DFT results

We ran r²SCAN on MgP2 (Pa-3, #205) and found that its total magnetic moment per atom is 0.0 μB per atom.

When CsLiHgCl4 (I-4, #82) is calculated with HSEsol, the ΔHf is -1.5 eV/atom.

When Ti3V3Ge2B (P-62m) (no spin) is calculated with r²SCAN, the volumetric mass density is 6.04 g/cc, the cohesive energy is 5.27 eV/atom and the N(EF) is 1.16 per eV per atom.

When YAuO2 (P63/mmc) is calculated with r2SCANh, the total magnetic moment per atom is 0.0 μB per atom.

We ran r²SCAN on ferroelectric NaNO2 and found that its atomic volume is 13 Å³ per atom. When it is measured, the volume is 13.00 Å³/atom (30 K, diffraction).

When Sm2Ta2O7Cl2 (C2/m) is calculated with HSE (remark: 4f levels left out), the computed VBM–CBM gap is 4.8 eV.

When MgAuGa (P-62m, #189) is calculated with r²SCAN, the volumetric mass density is 9.11 g/cc, the formation energy with respect to competing phases is -41 meV atom⁻¹, the cohesive energy is 3.10 eV/atom and the N(EF) is 0.27 per eV per atom.

When Ti3Rh (Fm-3m, #225) is calculated with GGA-PBE, the atomic volume is 16 Å³ per atom.

We ran r²SCAN on KHg2 (P6_222, #180) (spin polarization neglected) and found that its ΔHf is -0.2 eV/atom. Experiment gives KHg2 (Imma) a formation enthalpy of -20 kcal/mol (298 K).

When HfTiCu (Cmcm, #63) is calculated with GGA-PBE, the volumetric mass density is 9.38 g/cc, the formation energy with respect to competing phases is 70 meV atom⁻¹, the cohesive energy is 5.15 eV/atom and the N(EF) is 1.31 per eV per atom.

We ran r²SCAN on Pd2PbBi (Cmc21) and found that its volumetric mass density is 12.34 g/cc, its formation energy with respect to competing phases is 14 meV atom⁻¹, its cohesive energy is 3.60 eV/atom and its N(EF) is 0.36 per eV per atom.

When IrTeBr (P-3m1, #164) is calculated with r2SCAN+D4, the ΔHf is -0.3 eV/atom.

When KLiMoO4 (P6_3, #173) is calculated with r²SCAN, the volumetric mass density is 2.84 g/cc, the formation energy with respect to competing phases is 12 meV atom⁻¹ and the cohesive energy is 5.07 eV/atom.

We ran HSE on B4PS3 (P2/m, #10) and found that its computed minimum direct band gap is 2.86 eV, its volumetric mass density is 2.67 g/cc and its formation energy with respect to competing phases is 62 meV atom⁻¹.

When V4O7F6 (R3, #146) is calculated with r2SCAN+U, the volumetric mass density is 2.19 g/cc.

When YPtAs (P6_3mc, #186) is calculated with GGA-PBE, the ΔHf is -1.2 eV/atom.